Computed values

Formula; Space group; System; experiment; Functional; Calculated widest gap in the density of states around E_F [eV]; Calculated electronic gap between occupied and empty levels [eV]
monoclinic tungsten trioxide (WO3); P21/c, No. 14; nitrogen-on-oxygen substitution (N_O) (site 2 of 3), with 8.33% nitrogen; undoped WO3 (phase not stated): band gap = 2.6 eV (direct); optB86b-vdW; 0.370; 0.000
WSSe; -; nanosheet; -; PBE0@PBE; 3.088; 3.088
rhombohedral PbSnSTe; R3m, No. 160; -; -; B3LYP; 1.075; 1.075
orthorhombic zirconia (ZrO2); Ccce, No. 68; nitrogen-on-oxygen substitution (N_O), 12.5% N doping, -3.6% biaxial strain in the (110) plane; undoped ZrO2 (phase not stated): band gap = 5.8 eV; RPBE; 2.347; 0.000
rhombohedral LaYAl2O6; R32, No. 155; neutral antisite aluminum on the lanthanum sublattice (Al_La), 40 atoms/cell; -; HSE06@PBE; 6.201; 6.201
PbSb2O6; P-31m; -; band gap = 3.54 eV (powder, UV-vis diffuse reflectance); mBJ; 3.283; 3.283
CdZnTe2; R3m; Mn substituting for Zn, 25% Mn; -; WC; 0.468; 0.468
rhombohedral aluminum carbide; R-3m, No. 166; nitrogen-on-carbon substitution (N_C) (5-fold site), +1.5% (0001) epitaxial strain, dopant fraction 1/12; undoped Al4C3 (R-3m): band gap = 2.3 eV (single crystal, optical absorption); AM05; 1.364; 0.000
trigonal Ge2Si; P3m1, No. 156; neutral antisite germanium on the silicon sublattice (Ge_Si) (site 4 of 4), 48 atoms/cell; -; SCAN; 0.294; 0.294
rhombohedral ordered In0.5Al0.5N; R-3m, No. 166; -; In0.5Al0.5N (alloy, wurtzite, P63mc): optical gap = 2.56 eV (film, sputtered on sapphire, degenerate n-type 10^20-10^21 cm-3, Burstein-Moss shifted); HSE06@PBE; 3.103; 3.103
orthorhombic H3AlS3; P212121, No. 19; -; -; PBE; 2.753; 2.753
trigonal YCuZnP2; P3m1, No. 156; -; -; HSEsol; 0.353; 0.353
trigonal ordered Sn0.2Si0.8C; P3m1, No. 156; -; -; GFN1-xTB (tight binding); 2.034; 2.034
trigonal SnPtS4; P3m1, No. 156; neutral antisite sulfur on the platinum sublattice (S_Pt), 24 atoms/cell; -; GLLB-SC; 0.481; 0.481
monoclinic ordered ZnSn0.5Ge0.5N2; Pc, No. 7; -; -; HSEsol; 1.931; 1.931
monoclinic ordered Sn0.25Ge0.25Si0.5O2; C2/m, No. 12; neutral vacant oxygen site (Va_O) (next to 1 Ge, 1 Si and 1 Sn), 36 atoms/cell; -; WC; 2.666; 2.666